{"compound": "orthorhombic Al1 Mg2 Ti1", "space_group": "F222", "method": "HSE06", "total magnetic moment per atom [μ_B/atom]": 0.73}
{"compound": "rhombohedral Be3 S2 Se2 Zn1", "space_group": "R3m", "method": "HSE06", "remark": "doubtful: it includes the strain energy of another functional's geometry", "ΔEf [eV per atom]": -0.96}
{"compound": "tetragonal F4 In2 Pb1", "space_group": "I4/mmm", "method": "rVV10", "hole effective mass (harmonic mean over directions) [m_0]": 1.962, "Hill-averaged shear modulus GH [GPa]": 14.75, "E_Hill [GPa]": 37.75, "single-crystal elastic constant C11 [GPa]": 50.73, "single-crystal elastic constant C12 [GPa]": 31.37}
{"compound": "rhombohedral Cs1 Se2 Y1", "space_group": "R-3m", "method": "PBEsol", "static relative permittivity": 12.9}
{"compound": "orthorhombic yttrium monoaluminate", "space_group": "Imma", "method": "r2SCAN+D3(BJ)-ATM", "lowest optical phonon frequency at Γ (imaginary shown as negative) [1/cm]": 102.6, "one-third of the trace of the high-frequency dielectric tensor": 3.936, "long-wavelength refractive index n∞ averaged over polarisation directions": 1.984, "expt.": "YAlO3 (orthorhombic distorted perovskite (Pbnm), Pnma): electronic permittivity 3.677 (single crystal, along a, 300 K, spectroscopic ellipsometry); YAlO3 (orthorhombic, Pnma): refractive index 1.938 (single crystal, at 589 nm, birefringent)"}
{"compound": "LaTaO4", "space_group": "Cmc21", "method": "r²SCAN", "average volume per atom [Å³ per atom]": 13.7, "expt.": "volume 13.72 Å³/atom (diffraction)"}
{"compound": "rhombohedral barium bismuth oxide", "system": "under uniaxial strain of -0.8% in the [0001] direction", "method": "r2SCAN+D3(BJ)", "average volume per atom [Å³ per atom]": 16.4, "expt.": "unstrained BaBiO3 (R-3): volume 16.52 Å³/atom (diffraction)"}
{"compound": "KZn2AlO4", "space_group": "I-42m", "method": "HSE06", "calculated lowest direct bandgap [eV]": 3.892, "hole effective mass (harmonic mean over directions) [m_0]": 2.647}
{"compound": "hexagonal F6 In1 Th1 Tl1", "space_group": "P-6", "system": "+3% biaxial strain parallel to (0001)", "method": "r²SCAN", "remark": "without LO-TO splitting", "maximum zone-center phonon frequency (no LO-TO splitting) [1/cm]": 429}
{"compound": "hexagonal Ag1 Al2 Cu1 O4", "space_group": "P-6m2", "method": "r²SCAN", "lattice constant a [angstrom]": 2.864, "unit cell dimension c [angstrom]": 11.78, "theoretical density [g/cm3]": 5.745, "mean nearest-neighbour (NN) spacing [angstrom]": 1.916, "minimum distance from Al to its nearest neighbors [angstrom]": 1.910, "largest Al–ligand distance in the first coordination shell [angstrom]": 1.912}
{"compound": "tetragonal Ru3 Ti5", "space_group": "P4/mmm", "method": "AM05", "ΔEf [eV per atom]": -0.57}
{"compound": "monoclinic ordered Sn0.5Si2.5N4", "space_group": "Pm", "method": "r²SCAN", "lattice constant a [angstrom]": 7.718, "lattice parameter b [angstrom]": 2.985, "unit cell dimension c [angstrom]": 7.854, "theoretical density [g/cm3]": 3.896, "mean nearest-neighbour (NN) spacing [angstrom]": 1.748, "conventional unit-cell parameter β [degrees]": 119.0}